Crystal & Symmetry & Case & lab value & Functional & Remark & Result \\
\hline
hexagonal PbTe & P6$_3$/mmc, no. 194 & -4.5% biaxial strain in (0001), no Poisson relaxation & unstrained PbTe (Fm-3m): highest zone-centre phonon 31.69 cm⁻¹ (300 K, zone-centre TO phonon) & DFT-PBE & without LO-TO splitting & highest phonon wavenumber at q = 0 (without LO–TO splitting) 117 cm^-1 \\
trigonal MgZn$_5$STe$_5$ & P3m1, no. 156 & using the CdZn$_5$STe$_5$ cell parameters & - & DFT (r2SCAN) & - & theoretical band gap 1.1 eV \\
hexagonal VMoSi & P$\bar{6}$2m, no. 189 & at 3 gigapascals & - & DFT (r2SCAN) & - & density of states within about 0.2 eV of the Fermi energy 0.412 states/eV per atom \\
ScAlO3 & R3c & - & - & MACE-MPA-0 (machine-learned potential) & - & elastic stiffness c44 101.5 GPa \\
trigonal Ga$_2$PAs & P3m1, no. 156 & -1% (10$\bar{1}$0) biaxial strain & - & r2SCAN+D3(BJ) & - & volume per atom 21 Å³ per atom \\
orthorhombic GaAl$_2$As$_3$ & Imm2, no. 44 & - & - & DFT-PBEsol & - & lowest optical phonon frequency at Γ (imaginary shown as negative) 79.89 cm^-1; mean electronic dielectric constant ε$_∞$ 10.80 \\
MnFe2CoNi8 & Pmm2 & +1.6% biaxial strain in the (010) plane & - & DFT-PBE & - & net magnetization 1.3 Bohr magnetons per atom \\
tetragonal Cu$_2$NF & P$\bar{4}$m2, no. 115 & at 10 gigapascals & - & DFT (r2SCAN) & - & a 2.786 angstrom; unit-cell parameter c 5.535 angstrom; D$_{calc}$ 6.187 g/cm^3; average nearest-neighbor distance ⟨d$_{NN}$⟩ 1.904 angstrom; min. F–1NN distance 2.094 angstrom; distance from F to its farthest first-shell neighbor 2.094 angstrom \\
tetragonal CrZn$_3$Tl$_2$Se$_4$ & P$\bar{4}$m2, no. 115 & - & - & rev-vdW-DF2 & - & density of states within about 0.2 eV of the Fermi energy 0.430 states/eV per atom; degree of spin polarisation around E$_F$ -8.12 %; max. atomic spin moment m$_s$ 3.619 Bohr magnetons \\
tetragonal Eu$_5$B$_4$P$_6$ & P4/mbm, no. 127 & - & - & PBE+U & - & a 8.561 angstrom; unit-cell parameter c 8.143 angstrom \\
monoclinic IrCoSi$_2$ & P2$_1$, no. 4 & uniaxial [100] strain of -2% & - & DFT-PBEsol & - & a 4.471 angstrom; lattice parameter b 4.623 angstrom; unit-cell parameter c 4.621 angstrom; D$_{calc}$ 10.69 g/cm^3; average nearest-neighbor distance ⟨d$_{NN}$⟩ 2.344 angstrom; min. Co–1NN distance 2.329 angstrom \\
stannite Cu2HgSnSe4 & I-42m & - & - & DFT-PBE & doubtful: it includes the strain energy of another functional's geometry & formation enthalpy -0.3 eV per atom \\